First-principles data

r2SCAN meta-GGA run on InGa2B2Bi5 (R3m), +1.2% biaxial strain in the (0001) plane finished: volume per atom = 29 A^3/atom
EAM (force field) run on PtNi5 (P-62m) finished: volume per atom = 11 A^3/atom
DFT-LDA run on ZnTiN2 (I41/amd) finished: volume per atom = 9 A^3/atom
HSE06+D3 run on ZnGa2S4 (zinc thiogallate) (No. 164) finished: volume per atom = 21 A^3/atom
DFT (PBEsol) run on BaCdAsF (P4/nmm), -0.75% uniaxial strain along [001] finished: volume per atom = 23 A^3/atom
PET-OMAD-S (machine-learned potential) run on In3Ag2Co2Sb3 (P3m1), at 4 GPa finished: volume per atom = 20 A^3/atom
BLYP run on NaCaSbCl6 (No. 149) finished: volume per atom = 29 A^3/atom
r2SCAN meta-GGA run on Pt5O8 (No. 216) finished: volume per atom = 13 A^3/atom
r2SCAN meta-GGA run on Pb2ZrSnO6 (No. 6), +1.5% (001) biaxial strain finished: volume per atom = 15 A^3/atom
PET-OMat-S (machine-learned potential) run on CaPdGa (No. 14), +2% (100) biaxial strain finished: volume per atom = 22 A^3/atom
PET-OMAD-S (machine-learned potential) run on Hf2Ti2In (No. 47), +2% (001) biaxial strain finished: volume per atom = 20 A^3/atom
r2SCAN meta-GGA run on Hf3SnO8 (No. 166) finished: volume per atom = 11 A^3/atom
r2SCAN meta-GGA run on Sc3RuCoGa4 (No. 174) finished: volume per atom = 16 A^3/atom
PET-OMat-S (machine-learned potential) run on LaDyNi4Ga2 (No. 187) finished: volume per atom = 17 A^3/atom
DFT (PBEsol) run on Ba5YC6 (No. 12), external pressure of 1 GPa finished: volume per atom = 22 A^3/atom
MACE-MPA-0 (machine-learned potential) run on rock-salt CdTe (Fm-3m) finished: volume per atom = 29 A^3/atom [lab value: CdTe (F-43m): volume 34.01 Å³/atom (diffraction)]
r2SCAN meta-GGA run on CeAu2Si2 (No. 139) finished: volume per atom = 19 A^3/atom [lab value: volume 18.89 Å³/atom (diffraction)]
DFT (PBEsol) run on β-cristobalite SiO2 (I-42d), +1.2% biaxial strain in the (100) plane finished: volume per atom = 16 A^3/atom [lab value: unstrained SiO2 (P3221): volume 12.57 Å³/atom (diffraction)]
DFT-LDA run on GeSiO4 (No. 65) finished: volume per atom = 8 A^3/atom
MACE-MPA-0 (machine-learned potential) run on MgO (Pm-3m), at 12 GPa finished: volume per atom = 8 A^3/atom [lab value: MgO (Fm-3m) at ambient pressure: volume 9.28 Å³/atom (77 K, diffraction)]
DFT (PBEsol) run on BeZnPb2As4 (Ama2) finished: volume per atom = 25 A^3/atom
DFT (PBEsol) run on Pd2AuSn (No. 123) finished: volume per atom = 16 A^3/atom
HSE06+D3 run on Kr (krypton) (No. 229) finished: volume per atom = 55 A^3/atom
PET-OMAD-S (machine-learned potential) run on CrV2MoN4 (No. 164) finished: volume per atom = 9 A^3/atom